Formula & Space group & System & Method & Remark & Result & observed \\
\hline
nickel titanium & R$\bar{3}$m, no. 166 & - & PBEsol+DMFT & - & largest long-lived d-shell local moment in the paramagnetic state 0.165 Bohr magnetons; largest unscreened (instantaneous) d-shell local moment 1.631 Bohr magnetons; m*/m$_{band}$ 1.273 & - \\
Cd$_5$TaSc$_4$ & P4/mmm, no. 123 & - & M06-SX & - & computed E$_g$ 0.00 eV & - \\
Zr$_5$N$_4$ & I4/m, no. 87 & - & MACE-MPA-0 (machine-learned potential) & - & lowest Γ-point phonon frequency excluding acoustic modes (imaginary reported as negative) 138.4 cm^-1 & - \\
wolframite-type NiMoO4 & P2/c & at 10 GPa & PBEsol+U & - & maximum local spin moment 1.698 Bohr magnetons & NiMoO4 (C2/m) at ambient pressure: ordered moment 1.45 μB (for Ni, 1.5 K, neutron powder diffraction) \\
yttrium hypocarbide electride & - & +1.8% shear strain between [0001] and [11-20] & PBEsol & - & electronic DOS in a window of about ±0.2 eV centered on the Fermi energy 0.930 states/eV per atom; Fermi velocity averaged over the Fermi surface 2.299 10⁵ m/s; energy difference ΔE with respect to the unstrained lattice 0.241 meV per atom; shearing stress 0.205 GPa & - \\
Ca2Y3TiO8 & Cm & - & TM & - & computed E$_g$ 0.00 eV & - \\
NiCu$_4$ & I4/mmm, no. 139 & - & EAM (force field) & without LO-TO splitting & highest phonon wavenumber at q = 0 (without LO–TO splitting) 276 cm^-1 & - \\
Zn3InAlTe6 & R3 & - & PBEsol & - & formation energy from the elements -0.36 eV per atom & - \\
ordered Mg$_2$Zn$_{0.5}$Hg$_{0.5}$As$_2$ & P3m1, no. 156 & -1.5% uniaxial strain along [0001] & PET-MAD-S 1.6+D3(BJ) (machine-learned potential) & - & energy difference ΔE with respect to the unstrained lattice 1.401 meV per atom; longitudinal stress in uniaxial tension (+) or compression (−) -1.443 GPa & - \\
Al$_3$Mo$_2$ & I4/mmm, no. 139 & +2.4% biaxial strain in the (001) plane & PBEsol & - & computed E$_g$ 0.00 eV & - \\
ReTa$_4$S$_{10}$ & Cm, no. 8 & - & rVV10 & - & electronic DOS in a window of about ±0.4 eV centered on the Fermi energy 0.428 states/eV per atom & - \\
Al$_4$CuCo$_3$ & P3m1, no. 156 & - & HISS & - & electronic DOS in a window of about ±0.2 eV centered on the Fermi energy 0.251 states/eV per atom; spin polarization near E$_F$ 20.22 %; maximum local spin moment 2.122 Bohr magnetons & - \\
CdLiPS$_4$ & I$\bar{4}$, no. 82 & - & PBEsol & - & formation energy from the elements -0.64 eV per atom & - \\
RbMnSb & P4/nmm & on the lattice of RbMnBi & PBEsol+DMFT & - & computed E$_g$ 0.00 eV & - \\
Na2ScMnO4 & P2/m & - & PBEsol & - & magnetic moment 0.50 Bohr magnetons per atom & - \\
Fe$_2$MnSi$_3$ & Cmmm, no. 65 & - & vdW-DF2 & - & magnetic moment 0.69 Bohr magnetons per atom & - \\